SMoO₆ (space group P4/mmm); DFT (PBE); mean atomic volume: 11.4 A^3/atom [observed: SMoO6 (C2/c): volume = 14.08 Å³/atom (153 K, diffraction)]
SiSn (space group F-43m); PET-MAD-S 1.6 (machine-learned potential); mean atomic volume: 27.4 A^3/atom